DFT results

K3MgPu2O9 (space group Cm, no. 8)
functional: r2SCAN+U
cell volume per atom: 14.2 Å³/atom

Mg2Rh5InB2 (space group P4/mbm)
functional: DFT (r2SCAN)
cell volume per atom: 13.5 Å³/atom

Pb2Cu2Cl7 (space group C2/m)
functional: r2SCAN+rVV10
cell volume per atom: 27.2 Å³/atom

CoCrO4·H2O (space group C2/c, no. 15)
functional: r2SCAN+U
cell volume per atom: 10.8 Å³/atom

C34H24F6MnN4O8 (space group P-1, no. 2)
functional: r2SCAN+rVV10
cell volume per atom: 9.6 Å³/atom

Ba4NpZr3O12 (space group Im-3m, no. 229)
functional: DFT (r2SCAN)
cell volume per atom: 15.5 Å³/atom

CaLaCuAl7 (space group P4mm, no. 99)
functional: DFT (r2SCAN)
cell volume per atom: 20.0 Å³/atom

TlCoFe2Br8 (space group P1, no. 1)
functional: r2SCAN+U+rVV10
cell volume per atom: 30.2 Å³/atom

Au5Zn (space group C2/m, no. 12)
functional: DFT (r2SCAN)
cell volume per atom: 17.0 Å³/atom

CaIrO3 (space group P6_322, no. 182)
functional: DFT (r2SCAN)
cell volume per atom: 13.5 Å³/atom
observed: CaIrO3 (Cmcm): volume 11.29 Å³/atom (2 K, diffraction)

Y2ScAg (space group P4mm, no. 99)
functional: DFT (r2SCAN)
cell volume per atom: 26.6 Å³/atom

CeZrGe2O8 (space group I-4m2, no. 119)
functional: DFT (r2SCAN)
cell volume per atom: 12.6 Å³/atom

Pd2Cu3Zn (space group C2/m, no. 12)
functional: DFT (r2SCAN)
cell volume per atom: 13.0 Å³/atom

TiMnCoGa (space group F-43m, no. 216)
functional: DFT (r2SCAN)
cell volume per atom: 13.5 Å³/atom

RhIr5B4 (space group C2/m)
functional: DFT (r2SCAN)
cell volume per atom: 11.7 Å³/atom

Sr3Ca6Mg (space group P21/m)
functional: DFT (r2SCAN)
cell volume per atom: 44.6 Å³/atom

Ca8Ag2Ga (space group C2/m)
functional: DFT (r2SCAN)
cell volume per atom: 32.0 Å³/atom

LiTl4F5 (space group I4/m)
functional: DFT (r2SCAN)
cell volume per atom: 18.2 Å³/atom

NaLiTiN2 (space group C2/m, no. 12)
functional: DFT (r2SCAN)
cell volume per atom: 12.7 Å³/atom

Y2CuGe6 (space group Amm2, no. 38)
functional: DFT (r2SCAN)
cell volume per atom: 19.4 Å³/atom

Ca3Ce2PuP6 (space group C2/m, no. 12)
functional: DFT (r2SCAN)
cell volume per atom: 24.5 Å³/atom

Cu2PtGa (space group P2_1/m, no. 11)
functional: DFT (r2SCAN)
cell volume per atom: 13.3 Å³/atom

Cu3ZnFe4O12 (space group Im-3)
functional: r2SCAN+U
cell volume per atom: 9.8 Å³/atom

C15H24CrN3 (space group R3, no. 146)
functional: r2SCAN+rVV10
cell volume per atom: 8.6 Å³/atom
observed: volume 9.09 Å³/atom (293 K, diffraction)

TaNbCrMn (space group F-43m, no. 216)
functional: DFT (r2SCAN)
cell volume per atom: 14.5 Å³/atom

Rb2POF5 (space group I4mm)
functional: DFT (r2SCAN)
cell volume per atom: 16.6 Å³/atom

Cs2USe2Br2 (space group I4/mmm, no. 139)
functional: r2SCAN+rVV10
cell volume per atom: 39.4 Å³/atom

K3Pu2SbTe6 (space group C2/m, no. 12)
functional: r2SCAN+rVV10
cell volume per atom: 36.2 Å³/atom

K2BeH4 (space group Pnma, no. 62)
functional: DFT (r2SCAN)
cell volume per atom: 14.4 Å³/atom

SrAlOsO5 (space group C2/c, no. 15)
functional: DFT (r2SCAN)
cell volume per atom: 12.8 Å³/atom

Y6BiSe4 (space group Cmcm, no. 63)
functional: r2SCAN+rVV10
cell volume per atom: 25.5 Å³/atom

Ta2NiB2 (space group Immm, no. 71)
functional: DFT (r2SCAN)
cell volume per atom: 11.0 Å³/atom